Simulation summary

SrBiO<sub>2</sub>Cl (Cmcm, No. 63) by r²SCAN+rVV10 (remark: with a line 83% as strong at 183 cm⁻¹) → wavenumber of the most intense Raman band in the region above 50 cm⁻¹ 555 1/cm
tetragonal perovskite PbTiO<sub>3</sub> by r2SCAN (remark: with a line 86% as strong at 513 cm⁻¹) → wavenumber of the most intense Raman band in the region above 50 cm⁻¹ 248 1/cm
calcium zirconium oxide CaZr<sub>5</sub>O<sub>11</sub> (Cmcm, No. 63) by r2SCAN (remark: with a line 97% as strong at 172 cm⁻¹) → wavenumber of the most intense Raman band in the region above 50 cm⁻¹ 619 1/cm
P2-NaCoO<sub>2</sub> (P6<sub>3</sub>/mmc, No. 194) by r²SCAN+U → wavenumber of the most intense Raman band in the region above 50 cm⁻¹ 501 1/cm, differential Raman cross-section per unit volume of the most intense peak above 50 cm⁻¹ 222.4 10⁻⁹ per cm and steradian, total Raman scattering efficiency above 50 cm⁻¹ (excluding LO modes) 345.6 10⁻⁹ per cm and steradian, integrated intensity of the strongest Raman mode normalized to the total spectral area 64 %, maximum zone-center phonon frequency without the nonanalytic correction 667 1/cm; vs lab value: NaCoO2 (R-3m): highest zone-centre phonon 586 cm⁻¹ (powder, Raman scattering)
Ba-Mg-Bi compound BaMg<sub>2</sub>Bi<sub>2</sub> (P-3m1, No. 164) by r²SCAN+rVV10 (remark: with a line 78% as strong at 208 cm⁻¹) → wavenumber of the most intense Raman band in the region above 50 cm⁻¹ 54 1/cm
BeCdSi<sub>2</sub>P<sub>4</sub> (I-4, No. 82) by r2SCAN (remark: with a line 83% as strong at 222 cm⁻¹) → wavenumber of the most intense Raman band in the region above 50 cm⁻¹ 315 1/cm
magnesium niobium oxide Mg<sub>4</sub>Nb<sub>2</sub>O<sub>9</sub> (P-3c1, No. 165) by r2SCAN → wavenumber of the most intense Raman band in the region above 50 cm⁻¹ 807 1/cm, differential Raman cross-section per unit volume of the most intense peak above 50 cm⁻¹ 194.5 10⁻⁹ per cm and steradian, total Raman scattering efficiency above 50 cm⁻¹ (excluding LO modes) 493.9 10⁻⁹ per cm and steradian, integrated intensity of the strongest Raman mode normalized to the total spectral area 39 %, maximum zone-center phonon frequency without the nonanalytic correction 807 1/cm